DFT results

r2SCAN, harmonic gives Mn₂CoB₂ in Cmmm a maximum phonon frequency (r2SCAN) of 844 cm^-1, a minimum r2SCAN phonon frequency at cell-doubling zone-boundary points (negative if imaginary) of 140 cm^-1, an upper edge divided by lower edge of the lowest-frequency gap in the r2SCAN phonon spectrum (set to 1 without a gap) of 1.49 and a r2SCAN harmonic volumetric specific heat at 298 K of 3.369 MJ/(m³·K).

r²SCAN predicts that the (110) surface plane of tau-manganese aluminum has a surface energy of 1.8 J m⁻².

r²SCAN predicts that Co₄Pt₅ in I4/mmm has a calculated band gap of 0.0 eV.

r2SCAN+rVV10 gives CaMg5Sb4 in P-3m1 a largest principal value of the r2SCAN BTE lattice thermal conductivity tensor at 300 K of 1.85 W/mK.

HSE gives tricalcium aluminate in R3c a magnetic moment of 0.0 μ_B/atom.

a fit to the RPA's screening (on r2SCAN's bands) predicts that barium triselenide in P4̄2₁m has a range-separation parameter μ of 1.23 Å⁻¹.

r2SCAN, for the best-conducting or the mean polarisation gives Hf₂Pd in I4/mmm (wavelength: 633, thickness: 10) (remark: above a zero of ε1 at 1.03 eV that is too damped to count) a lowest plasmon energy (best-conducting or mean polarization) of 13.85 eV.

r2SCAN+rVV10 gives the (321) surface of CaIn in Pm-3m (remark: perhaps lowered by a distortion) a surface energy of 0.9 J m⁻².

HSE predicts that Ag₂HgGeSe₄ in I4̄ has a magnetic moment of 0.0 μ_B/atom.

r2SCAN+rVV10 gives the (102) surface plane of BaAgTeF in P4/nmm a surface energy of 0.5 J m⁻².

r2SCAN+rVV10 gives SiTe2 in C2/c a formation enthalpy of 0.0 eV per atom.

r2SCAN+DMFT at 600 K with a fixed double counting gives cubic Laves phase LuCo2 in Fd-3m a relative change in resistivity for a tenfold reduction in the assumed scattering rate of 74 %.

HSE gives KCuHfS₃ in Cmcm a calculated band gap of 1.6 eV. In experiments on KCuHfS3 (Cmcm), the band gap is 1.7 eV (powder, diffuse reflectance).

r2SCAN+rVV10 gives the (121) surface plane of NbIBr₂Cl in Immm (remark: may be polar) a surface energy of 0.3 J m⁻².

Meep, on r2SCAN with the gap of HSE06 predicts that 9R-barium manganite has a wire-grid polarizer extinction ratio at 365 nm of 1.0 dB and a wire-grid polarizer transmittance at 365 nm of 96 %.

Boltzmann equation in r2SCAN, with Sc's mass set to 178.5 gives ordered Sc₁.₅Al₀.₅N in P6₃/mmc (temperature: 300, mass of: Sc, mass: 178.5) (remark: without scattering by electrons; metallic, and in good metals electrons carry most of the heat; the lattice part leaves out scattering by electrons, so may be too high) a κl,b (300 K, BTE, r2SCAN, mass substitution on one element) of 8.59 W/mK and a phonon thermal conductivity in the c direction at 300 K from the BTE with r2SCAN force constants and one element assigned a different mass of 4.17 W/mK.